Computed values

AgLi₂As in P6₃/mmc, No. 194; GGA-PBE; formation energy: -0.5 eV atom⁻¹
double perovskite barium indium niobate; HSE; formation energy: -2.7 eV atom⁻¹
CsAs3F10 in Cm; r²SCAN; formation energy: -2.4 eV atom⁻¹
SrNbO3 in Pnma; r²SCAN; formation energy: -3.1 eV atom⁻¹
Nb₂B₂H in Pmmn, No. 59, spin polarisation off; r²SCAN; formation energy: -0.6 eV atom⁻¹
CaCu2In in Fm-3m; r²SCAN; formation energy: -0.1 eV atom⁻¹
SnFeNi₂ in Fm-3m, No. 225; GGA-PBE; formation energy: -0.1 eV atom⁻¹
RbBiCo2O5 in Cmc21; r²SCAN+rVV10; formation energy: -1.3 eV atom⁻¹
SrGe₃Br₆ in P3m1, No. 156; r²SCAN+rVV10; formation energy: -1.0 eV atom⁻¹
CsScS₂O₈ in P-3m1, No. 164; HSE; formation energy: -2.2 eV atom⁻¹; vs measured: CsScS2O8 (phase not stated): formation enthalpy = -2592 kJ/mol
NH₄NiCl₃ in I4/mcm, No. 140; r²SCAN; formation energy: -0.8 eV atom⁻¹
ThTeI₂ in C2/m, No. 12; r²SCAN+D4; formation energy: -1.4 eV atom⁻¹
Pt₂NpGe₂ in P2₁/c, No. 14; r²SCAN; formation energy: -0.9 eV atom⁻¹
ZnSi2N2Br4 in P21; r²SCAN; formation energy: -1.1 eV atom⁻¹
Rb3SeBr in R-3m; r²SCAN; formation energy: -1.5 eV atom⁻¹
AgGd₂O₄ in Cmce, No. 64; r²SCAN; formation energy: -2.7 eV atom⁻¹
thallium indium disulfide in P-6m2, No. 187; r²SCAN+rVV10; formation energy: -0.6 eV atom⁻¹
3R-Ni₇Y₂; r²SCAN; formation energy: -0.3 eV atom⁻¹
Fe₄MnS₇ in C2, No. 5; r²SCAN; formation energy: -0.6 eV atom⁻¹
Cs2BiCuCl6 in P63mc; r²SCAN+rVV10; formation energy: -1.6 eV atom⁻¹
Ba2SnWO6 in R3; r²SCANh; formation energy: -2.5 eV atom⁻¹
beryllium sulfate in F-43m, No. 216; r²SCAN; formation energy: -1.9 eV atom⁻¹; vs measured: BeSO4 (α, I-4): formation enthalpy = -288.05 kcal/mol (298 K)
GeTa₃Se₆ in P6₃22, No. 182, spin polarisation off; r²SCAN; formation energy: -0.8 eV atom⁻¹
CsPO3 in P21; r²SCAN; formation energy: -2.4 eV atom⁻¹; vs measured: CsPO3 (P21/c): formation enthalpy = -1241 kJ/mol, or -2.573 eV/atom (298.15 K, National Bureau of Standards evaluation)